compound; symmetry; system; theory; remark; result; observed
LaTiNi2Ge2; P-3m1; +1% (0001) biaxial strain; r²SCAN; -; "density of states within about 0.2 eV of the Fermi level 0.614 states/eV per atom; energy relative to the unstrained cell 2.881 meV/atom; mean in-plane stress, positive in tension 2.714 GPa"; -
CrAu2Ni; I-4m2; -2.4% uniaxial strain along [110]; MACE-MPA-0 (machine-learned potential); -; "energy relative to the unstrained cell 5.001 meV/atom; uniaxial stress, positive in tension -4.539 GPa"; -
tetragonal CsO2; I4/mmm; +1.2% (001) biaxial strain; GGA-PBEsol; without LO-TO splitting; highest zone-center phonon 1190 cm⁻¹; unstrained CsO2 (I4/mmm): highest zone-centre phonon 1134 cm⁻¹ (powder, 295 K, Raman)
HfTaCSi; R3m; -; SevenNet-l3i5 (machine-learned potential); without LO-TO splitting; highest zone-center phonon 549 cm⁻¹; -
CaCdPH; P63mc; -; TASK; -; electron effective mass 0.45 electron masses; -
Ba2NiAl; R3m; -; SOGGA; -; computed band gap 0.00 eV; -
NbNi5; C2/m; -; vdW-DF-cx; doubtful: it includes the strain energy of another functional's geometry; formation energy -0.22 eV per atom; -
MnInSi; Pnma; -; HSE; -; computed smallest direct gap 1.367 eV; -
Cs3K2AuSb2; R-3m; -; HSE; -; "density 4.532 g/cm³; mean distance to the nearest neighbour 3.341 Å; lattice constant a 6.284 Å; lattice constant c 29.49 Å; mean distance from the Sb site to its first shell of neighbours 2.674 Å"; -
WMo3S7Te; Pm; -; r2SCAN+rVV10; -; formation energy -0.91 eV per atom; -
TbYIn2Al4; P4/mmm; -; GGA-PBEsol; -; bulk modulus 74 GPa; -
NbMoCo10; R-3; -; SevenNet-l3i5 (machine-learned potential); without LO-TO splitting; highest zone-center phonon 290 cm⁻¹; -
Ni2In3; P-3m1; +1.2% uniaxial strain along [0001]; GGA-PBEsol; doubtful; energy relative to the unstrained cell 1.256 meV/atom; -
La2Pd3CuGa4; P-4m2; uniaxial [100] strain of -1.6%; r²SCAN; -; volume 19.3 Å³ per atom; -
NaCdCl3; R-3; -; GGA-PBEsol; -; electron effective mass 0.39 electron masses; -
Zn5In2S8; I-4m2; -; HSE; -; "lattice constant a 7.730 Å; lattice constant c 11.01 Å; density 4.104 g/cm³; mean distance to the nearest neighbour 2.346 Å"; -
MgHg4Zn2S7; Imm2; -; GGA-PBEsol; -; volume 23.1 Å³ per atom; -
Pb2GeO4; I4/mmm; -; MS0; -; electron effective mass 0.27 electron masses; -
Cr2TaMoC4; Pmm2; uniaxial [010] strain of -0.75%; N12; -; computed band gap 0.00 eV; -
Cr8Co; I4/mmm; uniaxial [100] strain of +1.2%; GGA-PBEsol; -; "lattice constant c 2.811 Å; density 7.849 g/cm³; mean distance to the nearest neighbour 2.421 Å; shortest distance from Cr to its first shell of neighbours 2.403 Å; longest distance from Cr to its first shell of neighbours 2.457 Å; mean transverse strain -0.334 %"; -
A-type La2O3; -; -; r²SCAN; doubtful; hole mass (harmonic mean over directions) 1.968 m_e; -
InAl7As8; Pmm2; -; PBEsol+D3(BJ); doubtful; hole mass (harmonic mean over directions) 0.228 m_e; -
Mo3Se3S2Te; Cm; -; rev-vdW-DF2; -; computed smallest direct gap 0.995 eV; -
Zr4V5; I4/mmm; -; r²SCAN; -; formation energy 0.15 eV per atom; -
Rh4NiPtAl6; C2/m; -; GGA-PBEsol; -; "density of states within about 0.4 eV of the Fermi level 0.334 states/eV per atom; shear modulus (Hill average) 89.43 GPa; Young's modulus (Hill average) 233.9 GPa; Poisson's ratio (Hill average) 0.307; longitudinal speed of sound in a polycrystal 6.083 km/s; transverse speed of sound in a polycrystal 3.207 km/s"; -
Heusler MnCo2Si; -; +0.8% (001) biaxial strain; GGA-PBEsol; -; magnetic moment 1.25 μB per atom; unstrained MnCo2Si (Fm-3m): saturation moment per atom 1.27 μB (ground state)
Sn4AlC2Se; P-6m2; -; r²SCAN; -; density of states within about 0.2 eV of the Fermi level 0.291 states/eV per atom; -
NpPd2Si2; I4/mmm; under biaxial strain of +3.6% in the (110) plane, other dimensions fixed; DFT-LDA; not the ground state; "density of states within about 0.2 eV of the Fermi level 2.257 states/eV per atom; spin polarisation near the Fermi level 69.13 %; largest spin moment on one atom 3.464 μB"; -
RbSrCl3; P4/mbm; -; HSE; -; computed smallest direct gap 6.252 eV; -
cinnabar CdTe; P3121; +3% [11-20]/[1-100] shear strain; SevenNet-0+D3(BJ) (machine-learned potential); -; "energy relative to the unstrained cell 1.054 meV/atom; shear stress 0.366 GPa"; -
Au8In2SnPbSb4; Cmmm; +3% [100]/[010] shear strain; MACE-MPA-0 (machine-learned potential); -; "energy relative to the unstrained cell 0.138 meV/atom; shear stress 0.061 GPa"; -
BaCaCuZn4Ge3; P-4m2; +3% (001) biaxial strain; r²SCAN; -; "density of states within about 0.4 eV of the Fermi level 0.325 states/eV per atom; energy relative to the unstrained cell 9.069 meV/atom; mean in-plane stress, positive in tension 2.353 GPa"; -